DFT results

- HfWN2 (P-6m2): GGA-PBEsol density of states N(E) averaged over approximately EF ± 0.2 eV 0.297 states/eV per atom, Fermi velocity averaged over the Fermi surface 2.698 10⁵ m/s
- Bi2Te3 (R-3m): SevenNet-0+D3(BJ) (machine-learned potential) cell volume per atom 33.5 A^3/atom; vs measured: volume 33.87 Å³/atom (diffraction)
- HfWO4, (010) thin film, about 10 Å thick ({110} on the underlying tetragonal axes): GGA-PBE density of states N(E) averaged over approximately EF ± 0.2 eV 0.699 states/eV per atom
- ZnP2O6 (C2/c), (001) surface, 9.5 Å film: vdW-DF-cx calculated bandgap energy 2.42 eV
- hexagonal Li3Sb, Cd substitutional on Li (Cd_Li) (9-fold site), 1 in 18: WC substitution energy 1.23 eV
- CoCu (P-6m2), (11-20) surface, 4.9 Å film: GGA-PBEsol total magnetic moment per atom 0.82 μB per atom
- 3R-WS2, two-dimensional crystal, 2 layers: rev-vdW-DF2 cleavage energy 0.38 J m⁻²
- Cu2ZrP2 (P-3m1), (0001) facet, 12.2 Å film: vdW-DF-C09 (remark: doubtful: it includes the strain energy of another functional's geometry) γ_surf 1.18 J m⁻²